With DFT-r2SCAN, we obtain for Sc2Fe3Al (R-3m, #166) a mass density of 5.14 g/cm³, a decomposition energy ΔEd (compound minus competing phases) of 14 meV atom⁻¹, a cohesive energy of 4.53 eV atom⁻¹ and a N(EF) of 0.61 per eV per atom.
With perturbation theory (r²SCAN), we obtain for cubic ZnS (temperature: 600, bands: hse06, carriers: electrons, doping: 19) an ε∞ used in AMSET of 5.4.
Calculations on a (010)-oriented Dy6IrSe5 surface (C2/m, #12) with DFT-r2SCAN yield an E_vac − EF of 2.90 eV.
Calculations on SrGeO3 (P-1) with DFT-r2SCAN yield a net magnetic moment μ of 0.00 μB/atom.
With r²SCAN+rVV10, we obtain for GeSiTe3 (C2/m, #12) a formation energy of 0.00 eV atom⁻¹.
With r²SCAN+rVV10, we obtain for Ti5O2 (C2/c) a bulk modulus B0 of 180 GPa.
With DFT-r2SCAN, we obtain for ScZrCoSi2 (C2/m, #12) a principal plasma energy ratio ħω_p,mid/ħω_p,max of 0.84, a planar-surface αs of 49 %, a luminous transmittance in daylight (10 nm film) of 26 %, a plasmonic figure of merit −ε′/ε″ at 633 nm of 0.00, a reflectivity at 633 nm of 48 % and a reflectivity difference ΔR between polarisations at λ = 633 nm of 3 points.
With r²SCAN+rVV10, we obtain for the (111) surface of TlBi2Te (P4/mmm) a surface energy γ of 0.39 J/m2.
Calculations on Pd2In3 (P-3m1, #164) with r²SCAN+rVV10 yield a plasma energy along the a direction of 6.26 eV, an ωp,b of 6.26 eV, an intraband plasma frequency for c-axis polarisation of 4.82 eV and a maximum plasma frequency over all directions of 6.26 eV.
Calculations on melilite-type K2CoV2O7 with r²SCAN+U yield a min ω_opt(Γ) of 59 1/cm.
Calculations on a (0001)-oriented Ca5Nb4O15 surface (P-3c1, #165) with DFT-r2SCAN yield an ionisation energy of 6.25 eV.
Calculations on LiCd7 (Fm-3m, #225) with DFT-r2SCAN yield a calculated Eg of 0.00 eV.
Calculations on Ag2CuAsO4 (P1, #1) with DFT-HSE06 yield a formation energy of -0.70 eV atom⁻¹.
Calculations on y-Y2Si2O7 with DFT-HSE06 yield a calculated Eg of 7.07 eV.
Calculations on Ca2Ag5 (Ibam, #72) with r²SCAN, for the best-conducting or the mean polarisation (remark: above a zero of ε1 at 3.91 eV that is too damped to count) yield a lowest plasmon energy ħω_p (highest-conductivity or averaged polarization) of 9.09 eV.
With r²SCANh, we obtain for Rb2WO4 (Pnma, #62) a net magnetic moment μ of 0.00 μB/atom.
With r²SCAN+rVV10, we obtain for Ge5As2Te8 (P-3m1) (remark: only rough, in a semimetal) a principal plasma energy ratio ħω_p,mid/ħω_p,max of 1.
Calculations on a (100)-oriented CaCu3Ga2 surface (Cmmm, #65) with DFT-r2SCAN yield a surface energy γ of 1.16 J/m2.
Calculations on AsO2 (Pnma, #62) with HSE06+D3 yield a calculated lowest direct bandgap of 5.85 eV, a mass density of 4.42 g/cm³ and a decomposition energy ΔEd (compound minus competing phases) of -4 meV atom⁻¹.
Calculations on InTe (R3m, #160) with an optimally tuned hybrid (PBE-based) yield a tuned short-range exact-exchange mixing parameter of 27.1 % and a Wannier function spread (tuning orbital) of 3.81 Å².
With DFT-r2SCAN, we obtain for a (001)-oriented Ba4Ta25O40 surface (P2/m, #10) an E_vac − EF of 4.21 eV.
With DFT-r2SCAN, we obtain for BaLaGaO4 (P2_12_12_1, #19) a κph,a (300 K, r2SCAN BTE) of 2.06 W/m-K, a r2SCAN lattice thermal conductivity κL in the b direction at 300 K from the phonon Boltzmann equation of 2.01 W/m-K, a c-axis phonon thermal conductivity κph at T = 300 K (Boltzmann transport equation, r²SCAN meta-GGA) of 2.09 W/m-K, a phonon mean free path at which the normalized cumulative κL reaches 0.5 (BTE with r2SCAN, T = 300 K) of 26.1 nm, an isotopically pure average lattice thermal conductivity at 300 K (r2SCAN, BTE) of 2.06 W/m-K and a 4-phonon to total scattering rate ratio for heat-carrying modes (phonon BTE, r2SCAN, 300 K) of 7.4 %.
With DFT-r2SCAN, we obtain for Pd5P (C2/m, #12) a r2SCAN resistivity of a square wire of width 8 nm at 300 K, including any spin-orbit correction of 30.3 μΩ·cm, a τ_Drude (300 K, r2SCAN, SOC-corrected where applicable) of 12.8 fs, an electrical resistivity due to phonon scattering at 77 K in the Ziman approximation, using r2SCAN with any correction for spin-orbit interaction of 3.76 μΩ·cm, an unscreened plasma frequency (r2SCAN, spin-orbit corrected where applicable) of 4.45 eV, a d ln ρe-ph/dT at T = 300 K (r2SCAN, SOC-corrected where applicable) of 0.352 % per K and a resistivity along the most resistive direction divided by that along the least resistive (r²SCAN, any spin-orbit correction included) of 1.24.
With QSGW with the vertex, we obtain for BaSe3 (P-42_1m, #113) a fundamental gap from vertex-corrected quasiparticle self-consistent GW of 2.47 eV and a vertex-corrected QSGW direct band gap of 2.55 eV. In experiments on it, the band gap is 1.6 eV (powder, optical absorption edge) and the smallest direct gap is 1.7 eV (powder, optical absorption edge).